C4H4N2NiO10V4 (Cmcm): theory against experiment

Volume. Calculations give 10.99 Å³/atom with r2SCAN+rVV10. Measurements give 11.31 Å³/atom (273 K, diffraction).